DFT results

sX-LDA gives ZrCaK$_2$S$_4$ (P2/m) a computed E$_g$^dir of 1.601 eV.

GAM predicts that CuAlS$_2$ (copper aluminium disulphide) (P6$_3$/mmc) (uniaxial strain ε = +2.4% along [11$\bar{2}$0]) has an atomic volume of 19 A^3/atom. When unstrained CuAlS2 (I-42d) is measured, the volume is 18.38 Å³/atom (diffraction).

r2SCAN meta-GGA gives Lu$_4$Ba$_3$O$_9$ (R3) (ε$_{biax}$ = -2.4% in the (10$\bar{1}$0) plane) an atomic volume of 16 A^3/atom. Experimentally, unstrained Lu4Ba3O9 (R3) has a volume of 16.24 Å³/atom (diffraction).

r²SCAN+rVV10 gives RuTi$_4$ (I4/m) an atomic volume of 16 A^3/atom.